Formula, Symmetry, System, observed, Method, Mean atomic volume [Å^3/atom]
PtCu3, Pm-3m, +2.4% uniaxial strain along [001], -, r²SCAN, 12.6
Heusler HfPd2Al, "Fm-3m, no. 225", at 16 GPa, -, DFT-LDA, 14.5
Na2Au, "I4/mcm, no. 140", -, volume 25.31 Å³/atom (diffraction), r²SCAN, 24.9
antifluorite Li2Te, Fm-3m, -, volume 22.93 Å³/atom (diffraction), PBEsol+D3, 21.8
fluorite cadmium fluoride, "Fm-3m, no. 225", uniaxial strain ∥ [001]: -3%, unstrained CdF2 (Fm-3m): volume 13.03 Å³/atom (diffraction), GGA-PBEsol, 12.8
antifluorite rubidium sulfide, "Fm-3m, no. 225", at 2 GPa, Rb2S (Fm-3m) at ambient pressure: volume 37.31 Å³/atom (diffraction), PET-OMat-S (machine-learned potential), 36.2
hcp Mg, P63/mmc, +4.5% biaxial strain in the (10-10) plane, unstrained Mg (P63/mmc): volume 23.79 Å³/atom (diffraction), PET-OMAD-S (machine-learned potential), 23.8
YHg, "Pm-3m, no. 221", -, volume 24.96 Å³/atom (diffraction), LAK, 26.8
fcc Ir, Fm-3m, +3% biaxial strain in the (001) plane, unstrained Ir (Fm-3m): volume 14.15 Å³/atom (diffraction), optB86b-vdW, 14.9
1T-lithium titanium disulfide, -, -, volume 16.03 Å³/atom (diffraction), GGA-PBEsol, 15.3
AlB2-type titanium diboride, -, uniaxial strain ∥ [1-100]: +2.4%, unstrained TiB2 (P6/mmm): volume 8.55 Å³/atom (diffraction), GGA-PBE, 8.7
rock-salt BaS, Fm-3m, -0.75% biaxial strain in the (111) plane, unstrained BaS (Fm-3m): volume 32.58 Å³/atom (diffraction), GGA-PBE, 33.8
WC-type NbN, P-6m2, -, volume 10.44 Å³/atom (diffraction), GGA-PBEsol, 10.7
cubic barium fluoride, -, -, volume 19.86 Å³/atom (diffraction), GGA-PBE, 20.9
Mg3Be, "P63/mmc, no. 194", -, -, GGA-PBE, 18.6
InAl2SbAs2, "I-4m2, no. 119", -, -, r²SCAN, 26.8
RbN3 (rubidium azide), "P4/mmm, no. 123", at 4 GPa, -, r²SCAN, 17.0
Hf2Si (dihafnium silicide), "I4/mcm, no. 140", -, -, GGA-PBE, 18.7
TiNb3H8, Pm-3m, -, -, PET-OMAD-S (machine-learned potential), 7.5
wurtzite CdSe, P63mc, at 1 GPa, CdSe (P63mc) at ambient pressure: volume 28.05 Å³/atom (diffraction), DFT-LDA, 27.1
B2 ZrRu, "Pm-3m, no. 221", -, volume 17.21 Å³/atom (diffraction), GGA-PBEsol, 16.9
TaWMo, "P3m1, no. 156", -, -, r²SCAN, 16.4
rocksalt lanthanum monotelluride, "Fm-3m, no. 225", at 1.5 GPa, LaTe (Fm-3m) at ambient pressure: volume 33.22 Å³/atom (diffraction), GGA-PBE, 33.2
SrMg2N2, P-3m1, -, -, MS2, 14.3
B2 RuAl, Pm-3m, -, volume 13.39 Å³/atom (diffraction), GGA-PBEsol, 13.2
B11 TiAg, P4/nmm, -, TiAg (P4/mmm): volume 17.17 Å³/atom (diffraction), PET-OMAD-S (machine-learned potential), 16.5
NaCl-type barium selenide, -, uniaxial strain ∥ [111]: -1%, unstrained BaSe (Fm-3m): volume 35.94 Å³/atom (diffraction), PET-OMat-S (machine-learned potential), 37.2
rock-salt AgCl, Fm-3m, at 6 GPa, AgCl (Fm-3m) at ambient pressure: volume 21.33 Å³/atom (diffraction), PBE+D3(BJ), 19.2
B2 PdIn, -, -, -, PET-OMAD-S (machine-learned potential), 17.1
hexagonal lanthanum chloride, -, -3% equibiaxial strain in (0001), -, GGA-PBEsol, 24.9
zinc-blende ZnS, F-43m, +0.5% uniaxial strain along [111], unstrained ZnS (F-43m): volume 19.09 Å³/atom (diffraction), PET-MAD-S 1.6 (machine-learned potential), 19.6
ZrAg2Zn, Fm-3m, -, -, GGA-PBEsol, 17.2